Formula; Space group; Case; Method; Calculated band gap E_g [eV]; measured
ordered RuGe0.5Si0.5; P2_1; +4.5% [100] uniaxial strain; PBEsol; 0.0; unstrained RuGe0.5Si0.5 (alloy, P213): band gap = 0.2 eV (electrical transport)